{"compound": "stannite copper cadmium germanium sulfide", "method": "DFT (r2SCAN)", "computed band gap [eV]": 0.8, "observed": "Cu2CdGeS4 (orthorhombic wurtzite-like, Pmn21): band gap 2.05 eV (quoted from earlier experiment)"}
{"compound": "Au2Hg2MgY", "space_group": "P-3m1", "method": "mBEEF", "density of states within about 0.2 eV of the Fermi level [states/eV per atom]": 0.401}
{"compound": "NiAs-type BiRh", "space_group": "P6_3/mmc", "method": "BEEF-vdW", "lowest optical phonon at the zone centre (negative if imaginary) [cm⁻¹]": 92.00}
{"compound": "bismuth oxytelluride", "space_group": "I4/mmm", "method": "hybrid DFT (HSE06)", "lattice constant a [Å]": 3.967, "lattice constant c [Å]": 12.76, "density [g/cm³]": 9.554, "mean distance to the nearest neighbour [Å]": 2.549, "mean distance from Te to its 22 nearest neighbours [Å]": 3.734, "observed": "a = 3.98, c = 12.7 Å (tetragonal layered)"}